First-principles data

1. tetragonal LiSrH2I (I4mm): DFT-r2SCAN mass per unit volume 3.41 g/cc, cohesive energy (E_coh) 2.77 eV per atom
2. monoclinic Be(N3)Cl (C2/m): r2SCAN+rVV10 theoretical smallest direct band-gap energy E_g,dir 5.05 eV
3. monoclinic PO2 (Cc): DFT-HSE06 cell volume per atom 14.9 Å^3/atom
4. tetradymite-type Bi2Te2Se (R-3m): r2SCAN+rVV10 (remark: without LO-TO splitting) maximum zone-center phonon frequency (no LO-TO splitting) 155 1/cm [lab value: highest zone-centre phonon 154.6 cm⁻¹ (ordered tetradymite, quintuple layers Te-Bi-Se-Bi-Te, single crystal, 10 K, Raman scattering)]
5. hexagonal UIr3B2 (P6/mmm): r2SCAN+rVV10 (remark: the magnetic order is undecided) maximum magnetic moment on an individual atom 2.08 μB, spontaneous magnetization 0.30 T, absolute value of the spin polarization at E_F 46 %, energy of the lowest non-ferromagnetic order relative to the ferromagnetic state 1 meV per magnetic atom
6. rhombohedral NaCrSe2 (R-3m): DFT-r2SCAN electron effective mass m* 0.52 m₀
7. marcasite-type RuSb2: DFT-r2SCAN formation enthalpy -0.29 eV per atom [lab value: formation enthalpy -50.4 kJ/mol (give or take 0.016, by direct synthesis calorimetry)]
8. orthorhombic YAu3 (Pmmn): DFT-r2SCAN formation enthalpy -0.76 eV per atom